First-principles data

formula; space group; case; theory; remark; result; observed
ordered Ga0.5Al0.5BN2; R3m; -; optB86b-vdW; -; cell volume per atom 8.5 Å³/atom; -
SeSnSrTe; Pmm2; -; GGA-PBEsol; -; lowest zone-centre optic mode frequency (negative when imaginary) 41.74 1/cm; -
copper aluminium diselenide; P42/m; +0.75% biaxial strain in the (001) plane; r²SCAN; -; cell volume per atom 26.8 Å³/atom; unstrained CuAlSe2 (I-42d): volume = 21.54 Å³/atom (diffraction)
LaMoN3; Pmc21; -; GGA-PBEsol; doubtful: it relaxed to a cell whose proportions differ from the given one's by over 8%; "mean clamped-ion dielectric constant 14.95; n_avg (long-wavelength limit, mean over directions) 3.866"; -
PdPt; P-6m2; -; LDA; -; cell volume per atom 14.6 Å³/atom; -
ordered In0.25Al0.25Ga0.5P0.75As0.25; Pm; -; GGA-PBEsol; -; computed energy gap 1.02 eV; -
ordered Sn0.125Ge0.625Si0.25; Pmm2; -; LDA; doubtful: it includes the strain energy of another functional's geometry; formation energy from the elements 0.05 eV/atom; -
Cl5F3Pd2; Cm; -2.4% biaxial strain in the (001) plane; PBE0; -; computed energy gap 2.03 eV; -